With DFT-PBE, we obtain for CoNiSi2 (space group Pmn2_1, #31) a volume of 12.0 Å^3/atom.

Calculations on Cd4HgSSe4 (space group R3m, #160) with Stillinger-Weber (force field) yield a volume of 27.2 Å^3/atom.

Calculations on PdAu (space group R-3m, #166) with SevenNet-0 (machine-learned potential) yield a volume of 16.8 Å^3/atom.

With DFT (LDA), we obtain for InGa2As3 (space group Imm2, #44) a volume of 23.8 Å^3/atom.

Calculations on In2SiGeO7 (space group Cm, #8) with SevenNet-l3i5+D3(BJ) (machine-learned potential) yield a volume of 12.7 Å^3/atom.

When ScAgP2S6 (P-31c) is measured, the volume is 21.28 Å³/atom (diffraction). With DFT (LDA), we obtain for ScAgP2S6 (space group P-31c) a volume of 19.7 Å^3/atom.

Calculations on BaBi2Cl8 (space group C2/m) with DFT-PBEsol yield a volume of 25.3 Å^3/atom.

With MACE-MPA-0 (machine-learned potential), we obtain for In2Ga2As3Sb (space group Amm2) a volume of 28.3 Å^3/atom.

Experimentally, SiC (R3m) has a volume of 10.33 Å³/atom (diffraction). With r²SCAN+rVV10, we obtain for SiC (space group P-6m2) a volume of 14.0 Å^3/atom.

With SevenNet-0 (machine-learned potential), we obtain for Zr3CN2 (space group Immm) a volume of 12.6 Å^3/atom.

Calculations on TiSiN2O (space group Cm, #8) with DFT-PBE yield a volume of 13.3 Å^3/atom.

In the lab, Cs2SnI6 (Fm-3m) shows a volume of 43.67 Å³/atom (293 K, diffraction). With PET-MAD-S 1.6 (machine-learned potential), we obtain for Cs2SnI6 (space group Fm-3m) a volume of 44.9 Å^3/atom.

Calculations on ZrTaNb4N6 (space group Cm, #8) with DFT-PBEsol yield a volume of 10.9 Å^3/atom.

With PET-MAD-S 1.6 (machine-learned potential), we obtain for MgCd2TeS2 (space group Cc, #9) a volume of 27.4 Å^3/atom.

Measurements on Ce2BiO2 (I4/mmm) find a volume of 22.35 Å³/atom (diffraction). Calculations on Ce2BiO2 (space group I4/mmm, #139) with DFT-PBEsol yield a volume of 20.2 Å^3/atom.

Calculations on Si3Ge3N8 (space group C2, #5) with PET-OMat-S+D3(BJ) (machine-learned potential) yield a volume of 10.5 Å^3/atom.

Calculations on Mn3Fe (space group Pm-3m) with DFT (LDA) yield a volume of 10.0 Å^3/atom.

Measurements on SrSi2 (P4132) find a volume of 23.26 Å³/atom (diffraction). Calculations on SrSi2 (space group R-3m, #166) with DFT-PBEsol yield a volume of 24.4 Å^3/atom.

Calculations on Ag2Ni3Sn2 (space group C2/m, #12) with PET-OMat-S (machine-learned potential) yield a volume of 17.5 Å^3/atom.

Calculations on B6N3AsP2 (space group P31m) with GFN1-xTB (tight binding) yield a volume of 9.2 Å^3/atom.

With SevenNet-0 (machine-learned potential), we obtain for TiTa2Al9 (space group C2/m) a volume of 16.0 Å^3/atom.

With DFT-PBE, we obtain for GeSe2 (space group Fdd2, #43) a volume of 33.7 Å^3/atom.

Calculations on Hf3Fe3Pb2Ge (space group P-6, #174) with DFT-PBEsol yield a volume of 17.4 Å^3/atom.

In the lab, AgGaSe2 (I-42d) shows a volume of 24.26 Å³/atom (diffraction). Calculations on chalcopyrite AgGaSe2 (space group I-42d, #122) with DFT-PBEsol yield a volume of 24.5 Å^3/atom.

In experiments on LiCl (Fm-3m), the volume is 17.00 Å³/atom (diffraction). With MACE-MPA-0 (machine-learned potential), we obtain for rock-salt LiCl a volume of 17.4 Å^3/atom.

Calculations on Ag3W (space group Fm-3m) with SevenNet-0 (machine-learned potential) yield a volume of 17.3 Å^3/atom.

With DFT-r2SCAN, we obtain for SnPbSi4C5Ge (space group Cm, #8) a volume of 13.8 Å^3/atom.

Calculations on Bi4SSe5 (space group C2/m, #12) with PET-OMat-S+D3(BJ) (machine-learned potential) yield a volume of 27.8 Å^3/atom.

Calculations on K2NiF4-type Sr2ZrO4 with DFT-r2SCAN yield a volume of 15.5 Å^3/atom.

In experiments on ScPO4 (I41/amd), the volume is 10.50 Å³/atom (diffraction). Calculations on ScPO4 (space group I-4, #82) with DFT-PBEsol yield a volume of 21.6 Å^3/atom.

With DFT-PBE, we obtain for LiCo3Fe3Ge4 (space group R3m) a volume of 12.6 Å^3/atom.

Calculations on Ni2PdAu (space group Pmm2, #25) with DFT-PBE yield a volume of 14.1 Å^3/atom.